DFT (PBEsol) predicts that orthorhombic ScAlO3 in No. 74 has a volume of 9.5 Å³ per atom. Measurements on ScAlO3 (Pnma) find a volume of 9.30 Å³/atom (293 K, diffraction). DFT (PBE) gives Sc3Al2N5 in C2/m a volume of 10.4 Å³ per atom.